Simulation summary

r2SCAN+D3(BJ)-ATM predicts that Be3ZnTe4 (P-43m, #215) has a mean electronic relative permittivity of 7.141, a long-wavelength refractive index (mean over directions) of 2.672 and a birefringence (extraordinary less ordinary index) of 0.000.
AM05 gives AcHgO6I (P312, #149) a mean electronic relative permittivity of 4.098, a long-wavelength refractive index (mean over directions) of 2.024 and a birefringence (extraordinary less ordinary index) of -0.157.
DFT (r2SCAN) gives MgHg2Zn3S6 (Cm, #8) a mean electronic relative permittivity of 5.892 and a long-wavelength refractive index (mean over directions) of 2.427.
Measurements on Si2N2O (Cmc21) find a refractive index of 1.855 (at 589 nm, middle principal value). DFT (r2SCAN) gives sinoite (disilicon dinitride oxide) a mean electronic relative permittivity of 3.194 and a long-wavelength refractive index (mean over directions) of 1.787.
DFT (PBEsol) predicts that K2ZrClI3Br2 (Cm) has a mean electronic relative permittivity of 4.058 and a long-wavelength refractive index (mean over directions) of 2.014.
DFT (PBEsol) gives Cs2AgRhF6 (Fm-3m, #225) (with the lattice vectors of Cs2KRhF6) (remark: doubtful) a mean electronic relative permittivity of 3.215 and a long-wavelength refractive index (mean over directions) of 1.793.
AK13 predicts that NbIrSn (F-43m, #216) (remark: doubtful) has a mean electronic relative permittivity of 21.88 and a long-wavelength refractive index (mean over directions) of 4.677.
SG4 predicts that Ag2PtF6 (R-3, #148) ([1-100], [0001] shear strain component = +2.25%) has a mean electronic relative permittivity of 3.314 and a long-wavelength refractive index (mean over directions) of 1.820.
DFT (PBEsol) predicts that KRbLi2Cd2O4 (Cm) (remark: doubtful) has a mean electronic relative permittivity of 4.183 and a long-wavelength refractive index (mean over directions) of 2.045.
DFT (PBEsol) predicts that MgZnSiS4 (Imma, #74) (remark: doubtful) has a mean electronic relative permittivity of 7.419 and a long-wavelength refractive index (mean over directions) of 2.724.
HLE16 predicts that SrB2PtO6 (R-3) (at 4 GPa) has a mean electronic relative permittivity of 4.381, a long-wavelength refractive index (mean over directions) of 2.093 and a birefringence (extraordinary less ordinary index) of -0.526.
DFT (r2SCAN) gives CsBeCl3 (C2/m, #12) a mean electronic relative permittivity of 2.498 and a long-wavelength refractive index (mean over directions) of 1.581.
DFT (r2SCAN) predicts that BaCd2S3 (Immm, #71) (with the lattice vectors of BaSr2S3) (remark: doubtful) has a mean electronic relative permittivity of 6.856 and a long-wavelength refractive index (mean over directions) of 2.618.
DFT (PBEsol) gives Ba6ZrSe6S2 (I4/mmm, #139) a mean electronic relative permittivity of 5.427, a long-wavelength refractive index (mean over directions) of 2.330 and a birefringence (extraordinary less ordinary index) of -0.003.
DFT (r2SCAN) gives Cu2ZnZrSe4 (I-42m, #121) ([001], [100] shear strain component = +3%) (remark: doubtful) a mean electronic relative permittivity of 8.973 and a long-wavelength refractive index (mean over directions) of 2.995.
DFT (r2SCAN) predicts that Fr2AuScBr2Cl4 (I4/mmm, #139) has a mean electronic relative permittivity of 3.388, a long-wavelength refractive index (mean over directions) of 1.841 and a birefringence (extraordinary less ordinary index) of 0.171.
SOGGA predicts that InAl3P2As2 (R3m, #160) (at 2 GPa) has a mean electronic relative permittivity of 9.589, a long-wavelength refractive index (mean over directions) of 3.097 and a birefringence (extraordinary less ordinary index) of 0.022.
DFT (PBEsol) gives Na2La2SeS3 (Cm, #8) a mean electronic relative permittivity of 5.546 and a long-wavelength refractive index (mean over directions) of 2.355.
DFT (r2SCAN) gives BaSr2CaSe3S (Pm, #6) a mean electronic relative permittivity of 4.729 and a long-wavelength refractive index (mean over directions) of 2.175.
DFT (r2SCAN) predicts that Ba4PI2Br3 (Cm, #8) has a mean electronic relative permittivity of 3.728 and a long-wavelength refractive index (mean over directions) of 1.931.
DFT (PBEsol) gives K2Li2SSe (P4mm, #99) a mean electronic relative permittivity of 3.932, a long-wavelength refractive index (mean over directions) of 1.983 and a birefringence (extraordinary less ordinary index) of -0.042.
DFT (PBEsol) gives In4AlP5 (Imm2, #44) (remark: doubtful) a mean electronic relative permittivity of 10.52 and a long-wavelength refractive index (mean over directions) of 3.244.
DFT (r2SCAN) predicts that Sn2PbS2I2 (C2/m, #12) has a mean electronic relative permittivity of 7.407 and a long-wavelength refractive index (mean over directions) of 2.722.
r2SCAN+D4 predicts that Ca2PF (Pmmn, #59) has a mean electronic relative permittivity of 5.458 and a long-wavelength refractive index (mean over directions) of 2.336.
DFT (r2SCAN) gives TiPd2O6 (P-31m) (remark: doubtful) a mean electronic relative permittivity of 12.47 and a long-wavelength refractive index (mean over directions) of 3.531.
DFT (PBEsol) gives TiHf2O6 (P-31m, #162) a mean electronic relative permittivity of 6.308, a long-wavelength refractive index (mean over directions) of 2.512, a birefringence (extraordinary less ordinary index) of -0.092 and a lowest optical phonon at the zone centre (negative if imaginary) of 12.60 cm⁻¹.
r2SCAN+D3(BJ) gives La2OS2 (Ibam, #72) a mean electronic relative permittivity of 5.838 and a long-wavelength refractive index (mean over directions) of 2.416.
DFT (PBEsol) gives SnHgTeSe (Cm) (remark: doubtful) a mean electronic relative permittivity of 16.38 and a long-wavelength refractive index (mean over directions) of 4.047.
AM05 predicts that spinel cadmium aluminum oxide has a mean electronic relative permittivity of 3.696, a long-wavelength refractive index (mean over directions) of 1.923 and a birefringence (extraordinary less ordinary index) of 0.000.
AM05 gives SrBi2Al2O7 (R32, #155) a mean electronic relative permittivity of 3.602, a long-wavelength refractive index (mean over directions) of 1.898 and a birefringence (extraordinary less ordinary index) of -0.156.
EV93 gives Mg2YSbO6 (R-3, #148) a mean electronic relative permittivity of 3.376, a long-wavelength refractive index (mean over directions) of 1.837 and a birefringence (extraordinary less ordinary index) of 0.016.
r2SCAN+D3(BJ) gives Zn4SiGeO8 (F-43m, #216) a mean electronic relative permittivity of 3.872, a long-wavelength refractive index (mean over directions) of 1.968 and a birefringence (extraordinary less ordinary index) of 0.000.